When a sheet of GeSe is calculated with AM05 (remark: doubtful: the k-points may have missed a band edge, or a crossing of bands), the theoretical smallest valence-to-conduction band gap at the same k-point is 1.223 eV.
We ran r2SCAN meta-GGA on AsFeGaMn in P2₁ ((010) biaxial strain, ε = +2.25%) and found that its mean density of states in a window of roughly ±0.2 eV centred on EF is 0.522 states/eV per atom, its near-EF spin polarization is -14.09 % and its maximum local spin moment is 2.654 Bohr magnetons.
We ran GGA-PBEsol on In₂S₃ in P6₁ (constrained to the In₂Se₃ lattice) and found that its theoretical bandgap is 1.59 eV. When unstrained In2S3 (beta, tetragonal, I41/amd) is measured, the band gap is 2.0 eV (single crystal, optical absorption).
When CaCoMnP₂ in I4̄m2 is calculated with GGA-PBEsol, the E_f is -0.93 eV/atom.
When CoP₃ skutterudite is calculated with PW91 (remark: doubtful), the mean density of states in a window of roughly ±0.4 eV centred on EF is 0.049 states/eV per atom.
We ran SevenNet-l3i5 (machine-learned potential) on Al₂InO₆Sc in Imm2 (remark: without LO-TO splitting) and found that its top zone-centre optical mode is 712 1/cm.
When AuRbSe in Cmcm ((100) biaxial strain, ε = +0.8%) is calculated with PET-OMat-S (machine-learned potential) (remark: doubtful: it relaxed to a cell whose proportions differ from the given one's by over 8%), the average volume per atom is 36.4 Å³ per atom. In the lab, unstrained AuRbSe (Cmcm) shows a volume of 31.76 Å³/atom (diffraction).
We ran GGA-PBEsol on AsNPbV in P3m1 (remark: doubtful: it includes the strain energy of another functional's geometry) and found that its E_f is -0.21 eV/atom.